First-principles data

When Sr₃TiFe₂O₉ (space group P4/mmm) (ε_[110] = +0.8%, uniaxial) is calculated with PBEsol+DMFT, the largest persistent d-electron local moment in the paramagnet is 3.745 Bohr magnetons and the largest equal-time local magnetic moment of any d shell is 3.907 Bohr magnetons.
When wurtzite ZnSe (space group P63mc) (+3% uniaxial strain along [11-20], other dimensions held) is calculated with r2SCAN, the hole effective mass m_h* harmonically averaged over directions is 0.350 m_0, the elastic strain energy is 6.487 meV per atom and the uniaxial stress (tension positive) is 2.971 GPa. In experiments on unstrained ZnSe (phase not stated), the hole mass is 0.6 m_e (300 K, zincblende and wurtzite not distinguished).
When Ag4AlGa3Se8 (space group C2) is calculated with N12-SX, the calculated minimum direct band gap is 1.577 eV.
We ran r2SCAN on TaCu5Au4 (space group C2/m) and found that its calculated density is 14.68 g cm⁻³, its avg. NN distance r_NN is 2.681 Å, its length of lattice vector a is 8.375 Å, its unit cell dimension b is 3.940 Å, its unit-cell parameter c is 8.840 Å and its β (conventional cell) is 93.98 deg.
When TaNb (space group Pmm2) is calculated with WC (remark: doubtful: it includes the strain energy of another functional's geometry), the energy relative to the ordered Fd-3m structure is -1.050 meV per atom.
We ran rVV10 on C5H5N3O (space group P-1) (at 4 GPa) and found that its lowest zone-center optical phonon frequency (negative if imaginary) is 67.08 cm-1.
We ran r2SCAN on CuScSeTe (space group R3m) (ε_[11-20] = -4.5%, uniaxial) and found that its average volume per atom is 26.7 Å3/atom.
We ran PBEsol on Ca2Ge4Se3S3 (space group P2/m) (on the lattice of Ca2Sn4Se3S3) and found that its avg. NN distance r_NN is 2.746 Å and its average distance from the Ge site to its 6 nearest neighbors is 2.916 Å.
We ran LDA on Cd₃ZnS₃Te (space group Amm2) (remark: doubtful: it includes the strain energy of another functional's geometry) and found that its ΔE_f is -0.43 eV/atom.
We ran r2SCAN on BaVO₃ (space group P2₁/m) (lattice fixed to that of SrVO₃) and found that its largest local magnetic moment (spin contribution) is 0.789 Bohr magnetons.
When Ag₂CuPS₄ (space group Ama2) is calculated with HSE06, the ΔE_f is -0.30 eV/atom.
When KH₂I (space group P2₁/m) is calculated with rev-vdW-DF2, the effective mass of electrons is 0.51 m_0.
When HgZn₄SeTe₄ (space group Cm) (at 4.5 GPa) is calculated with mBEEF, the calculated minimum direct band gap is 1.072 eV.
When Ga₇AlSe₅S₃ (space group P3m1) (at 3 GPa) is calculated with DD-r²SCANH, the calculated electronic band gap is 1.92 eV.
When Mn₃FeCo₂Ni₆ (space group Pmm2) (+2% isotropic strain within the (001) plane) is calculated with HISS, the density of states within about 0.4 eV of the Fermi energy is 0.333 states/eV per atom, the spin polarization ratio near the Fermi energy is -46.83 % and the largest local magnetic moment (spin contribution) is 3.933 Bohr magnetons.
We ran PBEsol+D3(BJ) on fluorite-type SiO₂ and found that its average volume per atom is 7.8 Å3/atom. In the lab, SiO2 (P3221) shows a volume of 13.03 Å³/atom (diffraction).
When C₂₃H₁₂F₃NO₆Se₄ (space group P-1) is calculated with HSE06+D3(BJ), the calculated minimum direct band gap is 1.870 eV and the hole effective mass m_h* harmonically averaged over directions is 3.061 m_0.
We ran PBEsol on Mn3Se4 (space group P63/m) (no spin) and found that its average volume per atom is 16.8 Å3/atom.
We ran PBEsol on Sc3RhRu2Ge3 (space group Amm2) and found that its average volume per atom is 15.9 Å3/atom.
We ran SG4 on Al₇P₄Sb₃ (space group R3) (remark: doubtful: it includes the strain energy of another functional's geometry) and found that its ΔE_f is -0.26 eV/atom.
When Pd₅Cu₃ (space group P4/mmm) (applied [100]–[001] shear of +0.75%) is calculated with HSE06, the density of states within about 0.2 eV of the Fermi energy is 0.413 states/eV per atom, the elastic strain energy is 0.209 meV per atom and the τ_shear is 0.648 GPa.
When Nb₃Cr (space group P4/mmm) is calculated with AM05, the density of states within about 0.2 eV of the Fermi energy is 1.197 states/eV per atom and the avg. Fermi velocity v_F is 4.489 10⁵ m/s.
We ran SevenNet-0 (machine-learned potential) on RbLiIrF6 (space group P312) and found that its ΔE_f is -2.18 eV/atom.
We ran r2SCAN on AlB₂N₂P (space group Imm2) and found that its ΔE_f is -0.63 eV/atom.